Computed values

r2SCAN+D3(BJ) predicts that CuF$_{4}$Pt (space group Immm, No. 71) (ε_[100] = +1.5%, uniaxial) has a magnetization M of 0.1 μB per atom.
vdW-DF-cx predicts that CoCuNi (space group I4mm, No. 107) has a magnetization M of 0.7 μB per atom.
HSE06 gives BaFeLaO$_{6}$Ru (space group P-42c, No. 112) (remark: doubtful) a magnetization M of 0.4 μB per atom.
PBEsol predicts that Cr$_{5}$Ru$_{3}$ (space group Cmmm, No. 65) has a magnetization M of 0.0 μB per atom.
Experimentally, CdO3V (Pnma) has a net moment of 0.2 μB/atom (roughly, at 2 K, by SQUID magnetometry, on a polycrystal). HSE06 predicts that CdO$_{3}$V (space group I4/mcm, No. 140) has a magnetization M of 0.2 μB per atom.
PBEsol gives IKNi$_{2}$O$_{6}$ (space group R3, No. 146) (remark: not the ground state; doubtful: the run may have ended in a false, metastable or unconverged electronic or spin state) a magnetization M of 0.4 μB per atom.
PBEsol gives Fe$_{3}$O$_{7}$P (space group R3m, No. 160) (same cell size and shape as Ni$_{3}$PO$_{7}$) a magnetization M of 0.7 μB per atom.
As measured, BiMnO3 (phase not stated) has a saturation moment per atom of 0.72 μB (polycrystal, bulk). PBEsol gives BiMnO$_{3}$ (space group Pm-3m, No. 221) a magnetization M of 0.7 μB per atom.
PBEsol gives MnTe$_{4}$TiV (space group Cm, No. 8) (remark: not the ground state) a magnetization M of 0.6 μB per atom.
PBEsol gives Fe$_{2}$Ni (space group P-3m1, No. 164) (-1% equibiaxial strain in (11-20)) a magnetization M of 1.8 μB per atom.
r2SCAN+SOC predicts that CeMnCuGe2 (space group I-4m2) has a magnetization M of 0.9 μB per atom.
HSE06 gives CrGa$_{2}$MgRh$_{4}$ (space group P4/mmm, No. 123) a magnetization M of 0.0 μB per atom.
N12 predicts that FeInRuTa (space group F-43m, No. 216) (same cell size and shape as TaRuFeAl) has a magnetization M of 0.0 μB per atom.
LDA predicts that Co$_{5}$Ir (space group P4/mmm, No. 123) has a magnetization M of 1.3 μB per atom.
LDA gives O (space group P4$_{2}$/mnm, No. 136) (under 4 GPa) a magnetization M of 1.0 μB per atom.
r²SCAN gives Al$_{6}$Co$_{5}$Pt (space group Cmmm, No. 65) (under 4 GPa) a magnetization M of 0.2 μB per atom.
WC predicts that AlFeSe$_{4}$Sr (space group P4/nbm, No. 125) (under 1 GPa) has a magnetization M of 0.6 μB per atom.
r²SCAN gives Co$_{7}$Cu (space group Imm2, No. 44) a magnetization M of 1.6 μB per atom.
HSE06 predicts that CoPt$_{2}$Zn (space group P4mm, No. 99) (same cell size and shape as CoNi$_{2}$Zn) has a magnetization M of 0.5 μB per atom.
LDA gives ErZrCo2 (space group Fm-3m) a magnetization M of 0.0 μB per atom.
HSE06 predicts that Fe$_{13}$Ir$_{3}$ (space group P4/mmm, No. 123) has a magnetization M of 2.5 μB per atom.
HSE06 predicts that Au2MnSiSe4 (space group I-42m) has a magnetization M of 0.6 μB per atom.
PBEsol predicts that BMn$_{3}$ (space group Pnma, No. 62) has a magnetization M of 0.4 μB per atom.
LDA gives Br$_{3}$Fe (space group R-3, No. 148) (remark: not the ground state; doubtful: the smearing may have much effect on the result) a magnetization M of 1.2 μB per atom.
r²SCAN predicts that Mn$_{2}$Rh$_{3}$Sb (space group P-3m1, No. 164) has a magnetization M of 1.7 μB per atom.
r2SCAN+rVV10 predicts that AlCoCuNi (space group P4mm, No. 99) (same cell size and shape as RuNiCuAl) has a magnetization M of 0.5 μB per atom.
r²SCAN gives NiPbTi (space group F-43m, No. 216) (same cell size and shape as TiPtPb) a magnetization M of 0.0 μB per atom.
MS-PBEl predicts that CrRu$_{3}$ (space group Pm-3m, No. 221) (same cell size and shape as CrCo$_{3}$) has a magnetization M of 0.0 μB per atom.
PBEsol+U+SOC predicts that Al$_{5}$CoGd (space group P4/mmm, No. 123) has a magnetization M of 1.0 μB per atom.
HSE06 predicts that Co$_{2}$Cu$_{3}$Pt$_{2}$ (space group C2/m, No. 12) (+1.5% biaxial (001) strain at constant perpendicular cell length) has a magnetization M of 0.7 μB per atom.
PBEsol gives Fe$_{6}$Ni$_{7}$V (space group P4/mmm, No. 123) (under 1.5 GPa) a magnetization M of 1.3 μB per atom.
WC gives Fe$_{2}$MnPt (space group Fm-3m, No. 225) a magnetization M of 2.4 μB per atom.